Computed values

- (110)-oriented CaSrPCl surface (P4/mmm, #123), 6.1 Å thick film: rSCAN ionization energy 3.8 eV
- (11-20)-oriented RbAsF<sub>6</sub> surface (R-3, #148), 11.7 Å thick film: LAK ionization energy 10.0 eV
- (001)-oriented α-cristobalite-like CO<sub>2</sub> surface, 9.9 Å thick film: WC ionization energy 8.8 eV
- (11-20)-oriented Al<sub>2</sub>PSb surface (R3m, #160), 16.6 Å thick film: PBE0@PBE ionization energy 5.4 eV
- (110)-oriented GeSiO<sub>4</sub> surface (C222<sub>1</sub>, #20), 10.0 Å thick film: PBE ionization energy 8.2 eV
- (11-20)-oriented AlGaNAs surface (P3m1, #156), 5.4 Å thick film: r2SCAN ionization energy 5.3 eV
- GaInSSe (R3m, #160), two-dimensional structure, 2 layers thick: r2SCAN (remark: doubtful) ionization energy 5.8 eV
- AlGa<sub>2</sub>P<sub>2</sub>Sb, thin (11-20)-oriented layer, thickness: approx. 8 Å, indexing: ordered cell: PBEsol ionization energy 5.0 eV
- (001)-oriented PdPtSe<sub>2</sub>S<sub>2</sub> surface (P2<sub>1</sub>/c, #14), 8.4 Å thick film: HSE06@PBE ionization energy 5.2 eV
- BiSb<sub>3</sub>Te<sub>6</sub> (Cm, #8), two-dimensional structure, 2 layers thick: LDA ionization energy 5.0 eV
- GeP (C2/m, #12), two-dimensional structure, 2 layers thick: HSE06@PBE ionization energy 5.1 eV
- (100)-oriented α-cristobalite SiO<sub>2</sub> surface, 5.0 Å thick film: PBEsol ionization energy 8.6 eV; vs observed: SiO2 (amorphous): ionisation energy = 9.4 eV
- (0001)-oriented beta-Si<sub>3</sub>N<sub>4</sub> surface (P6<sub>3</sub>/m, #176), 7.3 Å thick film: PBE ionization energy 5.8 eV
- Sb<sub>2</sub>SeTe<sub>2</sub>, Te<sub>Se</sub><sup>0</sup> defect in a sheet, 35 atoms/cell: HSE06 (remark: doubtful) ionization energy 5.7 eV
- (0001)-oriented hexagonal Y<sub>2</sub>O<sub>3</sub> surface (P-3m1, #164), 17.4 Å thick film: LDA ionization energy 6.6 eV
- (110)-oriented rock-salt KF surface, 9.4 Å thick film: r2SCAN ionization energy 5.9 eV; vs observed: KF (Fm-3m): ionisation energy = 10.44 eV (photoelectric threshold)
- (010)-oriented Al<sub>2</sub>PAs surface (Cm, #8), 11.9 Å thick film: PBEsol ionization energy 5.5 eV
- TaAlO<sub>4</sub>, thin (001)-oriented layer, around 10 angstroms thick, outermost oxygen swapped out for tellurium: PBEsol ionization energy 4.6 eV
- MoPBr, two-dimensional structure: PBE (remark: doubtful) ionization energy 3.5 eV
- NiBr<sub>2</sub> (R-3m, #166), two-dimensional structure, 3 layers thick: HSE03 ionization energy 7.2 eV
- α-GeSe, two-dimensional structure, thickness 1 layer: HSE06@PBE ionization energy 4.7 eV; vs observed: GeSe (orthorhombic (GeS-type, Pnma)): ionisation energy = 5.47 eV (photoemission)
- (100)-oriented SnGeO<sub>4</sub> surface (I-4m2, #119), 5.9 Å thick film: RPBE ionization energy 6.1 eV
- InSbSeTe2 (R3m), sheet, 1 layer: PBEsol+D3(BJ) (remark: doubtful) ionization energy 5.4 eV
- (100)-oriented HgCdS<sub>2</sub> surface (Pmn2<sub>1</sub>, #31), 8.5 Å thick film: PW91 ionization energy 6.0 eV
- (11-20)-oriented ilmenite NaSbO<sub>3</sub> surface (R-3, #148), 5.3 Å thick film: HSE06 (remark: doubtful: the cells may differ in a second way, such as a distortion that only some of them made, so their differences needn't come from the stated change) ionization energy 7.9 eV
- GdAgS2 (R3m), (11-20) surface, 4.4 Å film: PBE ionization energy 4.7 eV
- (100)-oriented Ga<sub>2</sub>InAs<sub>3</sub> surface (Imm2, #44), 6.1 Å thick film: LDA ionization energy 5.2 eV
- Ti2Mo2TeSe7, sheet: HSE06 (remark: doubtful) ionization energy 5.7 eV
- WSSe (Cm, #8), two-dimensional structure, thickness 1 layer: rev-vdW-DF2 (remark: doubtful) ionization energy 5.5 eV
- HgTe (F-43m), (110) surface, 11.8 Å film: HSEsol ionization energy 5.4 eV; vs observed: HgTe (F-43m): ionisation energy = 5.5 eV (photoelectric threshold)
- Mo<sub>4</sub>TeS<sub>3</sub>Se<sub>4</sub>, two-dimensional structure: r2SCAN (remark: doubtful) ionization energy 5.4 eV
- WMoS4 (Pmmn), sheet, 2 layers: PBE+D3(BJ) ionization energy 5.3 eV